Ag2Te3Mo3O16 (space group C2); HSE06; calculated largest eigenvalue gap in the neighborhood of the Fermi level 3.285 eV; calculated ε(lowest unoccupied) − ε(highest occupied) 3.285 eV [lab value: band gap 2.85 eV]